DFT results

## SnMnS2 in Pmn2_1, #31
r2SCAN+rVV10 results
magnetic moment: 0.00 μB per atom

## NiAs-type FeS in P63/mmc
r2SCAN+rVV10 results
volume: 14.8 Å³ per atom
observed: volume = 14.47 Å³/atom (diffraction)

## CuCr2V in P4/nmm, #129
r2SCAN results
volume: 12.8 Å³ per atom

## Y3O3TeCl in R3m
r2SCAN results
magnetic moment: 0.00 μB per atom

## GaBi3Se6 in P2_1/m, #11
r2SCAN results
density: 6.55 g/cm³
energy above competing phases: 17 meV/atom
cohesive energy: 2.97 eV/atom

## Al2O3 in C2/m
HSE06 results
calculated least direct gap: 7.18 eV
observed: Al2O3 (R-3c): band gap = 8.8 eV

## ordered Cs1.5Rb0.5PbSn in P23, #195
r2SCAN+rVV10 results
volume: 47.4 Å³ per atom

## Ti4O3N2 in Pmmm, #47
r2SCAN results
volume: 10.0 Å³ per atom

## TiPtYTe5 in Pmmn, #59
r2SCAN+rVV10 results
density: 6.94 g/cm³
energy above competing phases: 137 meV/atom
cohesive energy: 4.33 eV/atom
states at Fermi level: 0.21 per eV per atom

## Ni4HfAs4 in P2_1/m, #11
r2SCAN+rVV10 results
volume: 14.5 Å³ per atom

## Ni2B in I4/mcm, (211) surface, no spin
r2SCAN results
work function: 5.23 eV

## PdCoCrSrP3 in Pbcm, #57
r2SCAN results
volume: 17.1 Å³ per atom